Calculated properties

Task: estimate the HSE06+D3 result for trigonal PbSb4S7 (P-3m1, no. 164).
Answer: magnetic moment per atom 0.0 μB/atom

Task: estimate the derived from AMSET without the carriers' screening of phonons (r2SCAN's bands fitted to HSE06's, with spin-orbit coupling), and from the phonons' Boltzmann equation (r2SCAN+rVV10) result for monoclinic InCd2AgS4 (Cm, no. 8).
Answer: ZT_max (p-type, T = 600 K, κph scaled from 300 K) 0.5

Q: What does r2SCAN+rVV10 give for a tetragonal Bi5AuBa8(211) slab (I-4, no. 82) (remark: perhaps lowered by a distortion)?
A: The specific surface energy is 0.6 J/m².

Task: estimate the r2SCAN+U result for trigonal Ni2MgF6 (P-31m, no. 162) (remark: without scattering by spins).
Answer: κph,a (300 K, r2SCAN+U BTE) 11.93 W m-1 K-1, b-axis lattice thermal conductivity κl at room temperature from Boltzmann transport theory at the r²SCAN+U level 11.93 W m-1 K-1, lattice thermal conductivity along the c axis at room temperature (BTE, r2SCAN+U) 9.64 W m-1 K-1, largest eigenvalue of κ_lat (r2SCAN+U, phonon BTE, T = 300 K) 11.93 W m-1 K-1 and directionally averaged isotopically pure lattice thermal conductivity κ_lat at room temperature from the Boltzmann transport equation with r²SCAN+U 11.34 W m-1 K-1

Q: What does Boltzmann equation in r2SCAN give for diopside (MgCaSi2O6) (C2/c, no. 15)?
A: The proportion of κL due to wave-like phonon tunnelling at room temperature (Boltzmann equation, r2SCAN) is 7.13 %, the r2SCAN anisotropy ratio (max/min) of the lattice thermal conductivity κL at room temperature is 1.76, the κ_lat along the lowest-conductivity axis (T = 300 K, r²SCAN) is 5.95 W m-1 K-1, the r2SCAN average phonon linewidth-to-frequency ratio at room temperature is 1.2 % and the average κL at room temperature (BTE, r2SCAN) is 7.74 W m-1 K-1.
Experimentally, it has a thermal conductivity of 4.27 W/(m K) (diopside, 293 K).

Q: What does r2SCAN's bands fitted to HSE06's (with spin-orbit coupling) give for tetragonal CuLiO (I4/mmm, no. 139)?
A: The Eg of the adopted band structure in HSE06 with spin-orbit interaction is 2.42 eV.

Task: estimate the r²SCAN result for crocoite (CrPbO4).
Answer: volume 15 Å³/atom
Experiment gives it a volume of 14.62 Å³/atom (diffraction).

Q: What does r²SCAN give for hexagonal ScYO3 (P6_3cm, no. 185)?
A: The shear elastic modulus is 76 GPa and the elastic modulus is 197 GPa.

Task: estimate the r²SCAN result for tetragonal Zn9Pd4 (I-42m, no. 121).
Answer: width of the photon-energy interval showing hyperbolic behaviour 0.00 eV, chroma √(a*² + b*²) 4, lightness in CIE L*a*b* colour space 79, a* 1, CIELAB yellow-blue coordinate b* 4 and lowest plasma energy Ep over electric-field directions 4.68 eV

Q: What does HSE06+D3 give for orthorhombic GaScTe3 (Cmc2_1, no. 36)?
A: The calculated minimum direct band gap is 0.81 eV, the mass per unit volume is 5.66 g cm⁻³ and the formation energy ΔEcp relative to the most competing phases is 20 meV per atom.

Q: What does GGA-PBEsol give for tetragonal Zn3CaTe4 (I-42m, no. 121) (carriers: holes, per-atom: 0.1)?
A: The SC transition temperature (hole-doped, 0.1 h⁺/atom) is 3.3 K, the critical temperature for superconductivity in anisotropic theory under p-type doping of 0.1 holes per atom is 3.3 K, the electron-phonon coupling constant λ at a doping of 0.1 holes per atom is 1.21 and the electron-phonon-coupling-weighted log-average phonon energy at a hole concentration of 0.1 per atom is 3.2 meV.

Q: What does HSE give for Na6CdCl8 (Fm-3m)?
A: The calculated VBM–CBM gap is 5.6 eV.

Task: estimate the r²SCAN result for tetragonal HfGe2O6 (P4_2/mnm, no. 136).
Answer: ΔEf -2.4 eV/atom

Task: estimate the r2SCAN+U result for MnTi2F9 (Cc) (remark: the magnetic order is undecided).
Answer: maximum local magnetic moment 4.19 Bohr magnetons, saturation magnetisation μ_0M_s 0.42 T and energy by which FM order is favored over the best competing order 0.0 meV per magnetic atom

Q: What does r2SCAN+rVV10 give for a hexagonal PtSrAs(11-24) slab (P6_3/mmc, no. 194)?
A: The specific surface energy is 1.0 J/m².

Q: What does derived from AMSET without the carriers' screening of phonons (r2SCAN's bands fitted to HSE06's, with spin-orbit coupling), and from the phonons' Boltzmann equation (r2SCAN) give for tetragonal InBa2O3Cl (P4/nmm, no. 129) (temperature: 300)?
A: The ZT_max (p-type, T = 600 K, κph scaled from 300 K) is 0.088.